{"formula": "rutile TiO2", "sg": "P42/mnm", "case": "(100) surface, 6.9 Å film", "xc": "GGA-PBE", "ionization energy [eV]": 7.77, "experiment": "TiO2 (P42/mnm): ionisation energy = 8.2 eV ((110) face)"}
{"formula": "trigonal In2Ga9GeAs12", "sg": "#156", "case": "middle dopant–dopant configuration", "xc": "revPBE+D3(BJ)", "remark": "doubtful: it includes the strain energy of another functional's geometry", "interaction energy of the pair (negative for attraction) [eV]": 0.145}
{"formula": "hexagonal YCo4B", "sg": "#191", "xc": "TPSS", "remark": "doubtful: it includes the strain energy of another functional's geometry", "formation energy [eV per atom]": -0.28}
{"formula": "hexagonal WSn2", "sg": "#180", "xc": "GGA-PBE", "formation energy [eV per atom]": 0.52}
{"formula": "monoclinic Rh3Ni2", "sg": "#12", "xc": "GGA-PBE", "shortest distance between two atoms [Å]": 2.578}
{"formula": "monoclinic Ag2CuSn", "sg": "#11", "case": "(010) surface plane, film thickness 6.8 Å", "xc": "GGA-PBE", "density of states within about 0.2 eV of the Fermi level [states/eV per atom]": 0.354}
{"formula": "BiSbS3", "sg": "P21/m", "xc": "optB88-vdW", "calculated band gap [eV]": 0.54}
{"formula": "monoclinic TaNbP2", "sg": "#7", "xc": "GGA-PBEsol", "formation energy [eV per atom]": -1.07}
{"formula": "hexagonal La3CuGeSe7", "sg": "#173", "case": "neutral Se-site vacancy (site 3 of 3), pure-element reservoirs, 24-atom supercell", "xc": "GGA-PBE", "formation energy [eV]": 1.42}
{"formula": "tetragonal Na3AsS4", "sg": "#114", "case": "(001) surface plane, film thickness 7.2 Å", "xc": "GGA-PBEsol", "electron affinity [eV]": 4.07}
{"formula": "WReO6", "sg": "P4/mmm", "case": "Nb substituting for W, 1 in 4", "xc": "GGA-PBEsol", "lattice constant a [Å]": 5.373, "lattice constant c [Å]": 3.796, "mean distance from the doped site to its 6 nearest neighbours [Å]": 1.948, "change in volume per atom [%]": 0.873}
{"formula": "Ge3Si5", "sg": "P3m1", "xc": "HSE", "calculated widest gap near the Fermi level [eV]": 0.907, "calculated gap between filled and empty levels [eV]": 0.907}
{"formula": "GaAl4As5", "sg": "Cm", "case": "(010) surface, 8.0 Å film", "xc": "r²SCAN", "electron affinity [eV]": 4.09}
{"formula": "rhombohedral K4BePAs", "sg": "#160", "case": "(11-20) surface plane, film thickness 8.5 Å", "xc": "HSE", "calculated band gap [eV]": 0.71}
{"formula": "trigonal Ti3CN2", "sg": "#164", "case": "(10-10) surface plane, film thickness 5.2 Å", "xc": "GGA-PBE", "work function [eV]": 3.81}
{"formula": "AlRhTa2O8", "sg": "Imm2", "xc": "MACE-MPA-0 (machine-learned potential)", "shear modulus (Hill average) [GPa]": 88.26, "Young's modulus (Hill average) [GPa]": 230.2, "highest zone-centre vibration of the computed cell [cm⁻¹]": 779.0, "Poisson's ratio (Hill average)": 0.304, "longitudinal speed of sound in a polycrystal [km/s]": 6.372, "transverse speed of sound in a polycrystal [km/s]": 3.382}